Zr₂TaSi₂ (space group P4/mbm) by isotropic Eliashberg theory in r2SCAN -> r2SCAN superconducting transition temperature from isotropic Eliashberg theory 0.0 K
CaSnO3 (space group Pnma) by r2SCAN+rVV10 -> density 5.60 g/cm³, formation energy ΔE_cp relative to the most competing phases -31 meV per atom, cohesive energy (E_coh) 5.42 eV/atom; vs experiment: density = 5.572 g/cm³ (perovskite type, X-ray cell volume)
CaAl₂O₄-II, substitutional N on the O site (N_O) by r2SCAN, against HSE06's band edges -> classical capture barrier 0.74 eV, acceptor-related emission peak energy 1.98 eV
AsSe₂ (space group C2/m) by r2SCAN+rVV10 -> mean atomic volume 24.9 A^3/atom
Zr4MoZn3 (space group Im-3m), face: (1 0 0) by r2SCAN -> surface energy γ of the (100) face with its energetically favored termination 1.77 J/m²
B1 NaF by r2SCAN+rVV10 -> bulk modulus B_0 57 GPa; vs experiment: bulk modulus = 48.53 GPa (NaCl structure, 298 K, from single-crystal elastic constants)
Y₂ZrCo₂ (space group Immm) by r2SCAN -> ΔH_f -0.07 eV/atom
BaPt₂In₃ (space group P6/mmm) by r2SCAN -> density 10.00 g/cm³, formation energy ΔE_cp relative to the most competing phases 126 meV per atom, cohesive energy (E_coh) 4.07 eV/atom, DOS at E_F 0.62 per eV per atom
Ag₂HgSiTeSe₃ (space group Cm), (010) face by r2SCAN+rVV10 (remark: on (010), with the saddle 0.22 eV below the gas) -> dissociative adsorption barrier of gas-phase H₂S with the functional used in this calculation 0.00 eV
Na₄WO₅ (space group P-1) by r2SCAN -> density 4.98 g/cm³, formation energy ΔE_cp relative to the most competing phases -131 meV per atom, cohesive energy (E_coh) 4.82 eV/atom
La₄SiO₂ (space group I4/mmm) by r2SCAN -> net magnetic moment μ 0.00 μ_B/atom
Ta₂Mo₃Si (space group P6₃/mmc), (11-21) face by r2SCAN+rVV10 -> surface energy σ 3.07 J/m²
Mg2CdZnO4 (space group I-42m) by diffusion Monte Carlo on cohesion (with LDA's fixed nodes) -> DMC atomization energy per atom 4.23 eV/atom
Zn₁₆Si₁₅CAs₁₆P₁₆ (space group C2) by r2SCANh -> net magnetic moment μ 0.00 μ_B/atom
Tl₂HgSiTe₄ (space group I-42m), (321) face by r2SCAN+rVV10 -> surface energy σ 0.36 J/m²
BiTa₇O₁₉ (space group P-6c2) by r2SCAN -> depth of the electron polaron state below the conduction band minimum 0.56 eV, electron self-trapping energy 0.20 eV, Ta-centered electron polaron level depth 0.56 eV
YMg₈Cu₄ (space group I4/mmm), (112) face by r2SCAN -> surface energy σ 1.02 J/m²
Pt6Cu5As (space group C2/m) by r2SCAN -> bulk modulus B_0 208 GPa
MgIn2Ge3Te2 (space group C2) by r2SCAN -> bulk modulus B_0 42 GPa
MnCo (space group Pm-3m), (110) surface by r2SCAN -> surface energy σ 2.44 J/m²
SrCaCrNbO₆ (space group Pc) by r2SCAN -> bulk modulus B_0 180 GPa
SrZnO₂ (space group Pnma), Ag at an interstitial site (Agᵢ) by r2SCAN -> binding energy of an extra silver atom to the host lattice -4.65 eV, V(host + one Ag atom) − V(host) 35.4 Å3, net cell magnetic moment change ΔM for one added Ag atom 0.00 μB
W₂Al (space group P-3m1), (01-11) face by r2SCAN (remark: on (01−11), next to Al and W) -> final-state energy for N₂ dissociation onto adjacent sites (r2SCAN) -2.81 eV
hexagonal elpasolite Cs₂NaAlF₆, (02-21) face by r2SCAN (remark: perhaps lowered by a distortion) -> surface energy σ 0.43 J/m²
Heusler Pd₂MnSb by r2SCAN -> net magnetic moment μ 1.11 μ_B/atom; vs experiment: saturation moment per atom = 1.1 μB (L2_1 Heusler)
Pd4B (space group C2/c) by RPBE (remark: on (100)) -> EDL capacitance calculated with the RPBE functional 16.7 μF/cm², RPBE potential of zero charge U_PZC 0.02 V
Ta₃SiTe₆ (space group Pnma) by r2SCAN -> net magnetic moment μ 0.00 μ_B/atom
Ti₆N (space group P-31c) by r2SCAN -> shear modulus 59 GPa, E-modulus 156 GPa
Sr₅Au₂O₈ (space group I4/mmm) by r2SCAN+rVV10 -> mean atomic volume 14.8 A^3/atom; vs experiment: Sr5Au2O8 (F222): volume = 14.97 Å³/atom (diffraction)
Bi₃InS₆ (space group P2₁/m), spin-paired calculation by r2SCAN+rVV10 -> shear modulus 15.7 GPa, E-modulus 41.8 GPa
ErPdPb (space group P-62m) by r2SCAN -> density 12.06 g/cm³, formation energy ΔE_cp relative to the most competing phases -35 meV per atom, DOS at E_F 0.29 per eV per atom
Lu₂Se (space group P6₃/mmc) by r2SCAN (remark: with most of the surface rearranged) -> particle elongation (Gibbs–Wulff construction) 1.21, ECS flatness 1, fractional area of the dominant set of symmetry-equivalent faces on the Wulff polyhedron 64 %, weighted surface energy γ̄ (Wulff shape) 0.92 J/m², 5 nm particle formation energy -0.987 eV/atom, sphericity of the equilibrium crystal shape 0.93